## LiMnO2 (space group #59)
HSE06 results
cell volume per atom: 9.2 Å^3/atom
lab value: volume = 9.24 Å³/atom (diffraction)